{"formula": "hexagonal ZrVS2Se2", "sg": "P-6m2", "xc": "rMS-RPBEl", "mean density of states in a window of roughly ±0.2 eV centred on E_F [states/eV per atom]": 0.202, "spin polarization P close to the Fermi level [%]": 54.37, "maximum local spin moment [Bohr magnetons]": 1.257}
{"formula": "cubic TaNb3B4", "sg": "Pm-3m", "case": "+0.8% uniaxial strain parallel to [110]", "xc": "DFT-r2SCAN", "mean density of states in a window of roughly ±0.2 eV centred on E_F [states/eV per atom]": 0.210, "energy relative to the unstrained structure [meV per atom]": 0.868, "uniaxial stress (tension positive) [GPa]": 2.841}
{"formula": "tetragonal CdCrRh2", "sg": "P4/mmm", "xc": "DFT-PBEsol", "mean density of states in a window of roughly ±0.2 eV centred on E_F [states/eV per atom]": 0.827, "Fermi-surface average of v_F [10⁵ m/s]": 4.106, "G_VRH [GPa]": 95.38, "VRH-averaged elastic modulus E [GPa]": 247.8, "C11 [GPa]": 387.1, "C12 [GPa]": 90.05}
{"formula": "tetragonal Sr2ZrNbO6", "sg": "I4/m", "xc": "DFT-r2SCAN", "mean density of states in a window of roughly ±0.2 eV centred on E_F [states/eV per atom]": 0.244}
{"formula": "monoclinic Ta2Se3", "sg": "P21/m", "case": "+3% equibiaxial strain in (001), other strain components zero", "xc": "DFT-PBEsol", "mean density of states in a window of roughly ±0.2 eV centred on E_F [states/eV per atom]": 0.432, "energy relative to the unstrained structure [meV per atom]": 20.70, "mean biaxial stress (tension positive) [GPa]": 5.140}
{"formula": "rhombohedral CoCu2Al4", "sg": "R-3m", "xc": "AM05", "mean density of states in a window of roughly ±0.2 eV centred on E_F [states/eV per atom]": 0.469, "spin polarization P close to the Fermi level [%]": -11.49, "maximum local spin moment [Bohr magnetons]": 0.605}
{"formula": "B2 FeAl", "case": "+2% strain along [110], no Poisson relaxation", "xc": "HISS", "remark": "doubtful: the cells may be in different spin or electronic states, so their differences needn't come from the stated change", "mean density of states in a window of roughly ±0.2 eV centred on E_F [states/eV per atom]": 0.282, "spin polarization P close to the Fermi level [%]": -42.96, "maximum local spin moment [Bohr magnetons]": 2.664, "expt.": "unstrained FeAl (Pm-3m): ordered moment = 0 μB (for Fe)"}
{"formula": "Ti2Ge", "sg": "I4/mcm", "xc": "DFT (LDA)", "mean density of states in a window of roughly ±0.2 eV centred on E_F [states/eV per atom]": 0.564}
{"formula": "Sc4Bi3Te", "sg": "Cmmm", "xc": "DFT (LDA)", "mean density of states in a window of roughly ±0.2 eV centred on E_F [states/eV per atom]": 0.369}
{"formula": "rhombohedral La2InTe", "sg": "R-3m", "xc": "DFT (LDA)", "mean density of states in a window of roughly ±0.2 eV centred on E_F [states/eV per atom]": 0.622, "Fermi-surface average of v_F [10⁵ m/s]": 3.721}
{"formula": "orthorhombic TiMoCo", "sg": "Imm2", "xc": "r²SCAN-L", "mean density of states in a window of roughly ±0.2 eV centred on E_F [states/eV per atom]": 1.095, "Fermi-surface average of v_F [10⁵ m/s]": 2.374}
{"formula": "rhombohedral CoSc2O", "sg": "R-3m", "case": "-1% uniaxial strain parallel to [0001]", "xc": "DFT (LDA)", "mean density of states in a window of roughly ±0.2 eV centred on E_F [states/eV per atom]": 0.682, "Fermi-surface average of v_F [10⁵ m/s]": 3.155}
{"formula": "hexagonal P2Br3I3", "sg": "P-6", "case": "external pressure of 3 GPa", "xc": "SCAN+rVV10", "mean density of states in a window of roughly ±0.2 eV centred on E_F [states/eV per atom]": 0.907}
{"formula": "La2Hg6SiGe", "sg": "Amm2", "xc": "SG4", "mean density of states in a window of roughly ±0.2 eV centred on E_F [states/eV per atom]": 0.323}
{"formula": "trigonal TiPt2Se3Te3", "sg": "P31m", "case": "biaxially strained by +2.4% in the (0001) plane", "xc": "r²SCAN-L", "mean density of states in a window of roughly ±0.2 eV centred on E_F [states/eV per atom]": 0.173}
{"formula": "orthorhombic AlMo5", "sg": "Cmmm", "case": "+1.5% equibiaxial strain in (010), other strain components zero", "xc": "DFT-PBEsol", "mean density of states in a window of roughly ±0.2 eV centred on E_F [states/eV per atom]": 0.838, "energy relative to the unstrained structure [meV per atom]": 10.74, "mean biaxial stress (tension positive) [GPa]": 7.383}
{"formula": "CePd2Zn3", "sg": "P6/mmm", "xc": "DFT (LDA)", "mean density of states in a window of roughly ±0.2 eV centred on E_F [states/eV per atom]": 1.799, "spin polarization P close to the Fermi level [%]": 54.99, "maximum local spin moment [Bohr magnetons]": 0.586}
{"formula": "tetragonal W5RuNi2", "sg": "P-4m2", "xc": "DFT (LDA)", "mean density of states in a window of roughly ±0.2 eV centred on E_F [states/eV per atom]": 0.835}
{"formula": "trigonal Nb3CoNi2Si3", "sg": "P3m1", "case": "same cell size and shape as Hf3CoNi2Si3", "xc": "BLYP", "remark": "doubtful: the average over energy may be far from the value at the Fermi level itself, and can even change the other way", "mean density of states in a window of roughly ±0.2 eV centred on E_F [states/eV per atom]": 0.547}
{"formula": "BaMg4GeSi2", "sg": "P4/mmm", "xc": "DFT-PBEsol", "mean density of states in a window of roughly ±0.2 eV centred on E_F [states/eV per atom]": 0.189, "G_VRH [GPa]": 43.25, "VRH-averaged elastic modulus E [GPa]": 102.3, "C11 [GPa]": 109.3, "C12 [GPa]": 24.61, "C13 [GPa]": 28.09}
{"formula": "Mo2FeB2", "sg": "P4/mbm", "case": "+1.6% biaxial strain in the (110) plane", "xc": "DFT-PBEsol", "mean density of states in a window of roughly ±0.2 eV centred on E_F [states/eV per atom]": 0.548, "spin polarization P close to the Fermi level [%]": -35.23, "maximum local spin moment [Bohr magnetons]": 1.638, "energy relative to the unstrained structure [meV per atom]": 9.602, "mean biaxial stress (tension positive) [GPa]": 9.210}
{"formula": "SnZrSe3Te", "sg": "Pm", "xc": "DFT (LDA)", "mean density of states in a window of roughly ±0.2 eV centred on E_F [states/eV per atom]": 0.198}
{"formula": "orthorhombic SrPd5Ge2", "sg": "Immm", "case": "biaxially strained by +3.6% in the (001) plane", "xc": "DFT-PBEsol", "mean density of states in a window of roughly ±0.2 eV centred on E_F [states/eV per atom]": 0.425, "energy relative to the unstrained structure [meV per atom]": 24.59, "mean biaxial stress (tension positive) [GPa]": 6.189}
{"formula": "ZrTaSnSe6", "sg": "Cm", "case": "on the lattice of ZrTaSnS6", "xc": "HSEsol", "mean density of states in a window of roughly ±0.2 eV centred on E_F [states/eV per atom]": 0.174}